Simulation summary

Formula & Space group & Method & Average volume per atom [Å^3/atom] & experimental value \\
\hline
orthorhombic Ag1 Cu1 I2 & Pmn2$_{1}$, No. 31 & r2SCAN+rVV10 & 30.3 & - \\
Sc7In3 & Immm & DFT-r2SCAN & 23.2 & - \\
BaCaSn & P4/nmm & DFT-r2SCAN & 39.0 & - \\
monoclinic Co1 Na1 Ni2 O6 & C2/m, No. 12 & r2SCAN+U & 11.2 & - \\
ScZr & Pmmn & DFT-r2SCAN & 24.0 & - \\
triclinic B9 Rb4 Se9 & P$\bar{1}$, No. 2 & DFT-r2SCAN & 25.4 & volume = 24.84 Å³/atom (diffraction) \\
tetragonal Ca3 Cl2 Cu2 O4 & I4/mmm, No. 139 & r2SCAN+U & 14.5 & - \\
orthorhombic Co1 La1 Si2 & Cmcm, No. 63 & DFT-r2SCAN & 18.0 & - \\
hexagonal Ba1 Rh2 & P6$_{3}$/mmc, No. 194 & DFT-r2SCAN & 20.2 & - \\
tetragonal Co2 Hf3 Ir1 & P4/mmm, No. 123 & DFT-r2SCAN & 16.5 & - \\
monoclinic As1 Ba3 Sb1 & P2$_{1}$/c, No. 14 & r2SCAN+rVV10 & 40.8 & - \\
C6H9N3O5S & Cc & r2SCAN+rVV10 & 9.6 & volume = 10.01 Å³/atom (293 K, diffraction) \\
Mg3Ni2Ir3B & P-62m & DFT-r2SCAN & 13.0 & - \\
cubic Mg1 Pt1 & Pm$\bar{3}$m, No. 221 & DFT-r2SCAN & 15.4 & - \\
orthorhombic Ag2 Sn1 Te3 & Fdd2, No. 43 & r2SCAN+rVV10 & 32.9 & - \\
trigonal Cs3 H8 K1 Zn2 & P$\bar{3}$m1, No. 164 & DFT-r2SCAN & 20.6 & - \\
Na9LuSi4S12 & C2 & DFT-r2SCAN & 21.2 & - \\
monoclinic Co1 Ni1 Sn2 & P2/m, No. 10 & DFT-r2SCAN & 17.0 & - \\
tetragonal As3 Ca2 Ni4 Rh1 & P$\bar{4}$m2, No. 115 & DFT-r2SCAN & 15.9 & - \\
orthorhombic Co1 Sn3 Y1 & Cmmm, No. 65 & DFT-r2SCAN & 23.1 & - \\
tetragonal Al1 Ni3 Pt12 & P4/mmm, No. 123 & DFT-r2SCAN & 14.4 & - \\
La2Ir3PtGa4 & P-4m2 & DFT-r2SCAN & 19.0 & - \\
trigonal C1 Cr1 Ge1 Ti1 & P$\bar{3}$m1, No. 164 & DFT-r2SCAN & 12.7 & - \\
rhombohedral Br8 Cd1 Na3 Rb3 & R$\bar{3}$m, No. 166 & r2SCAN+rVV10 & 33.3 & - \\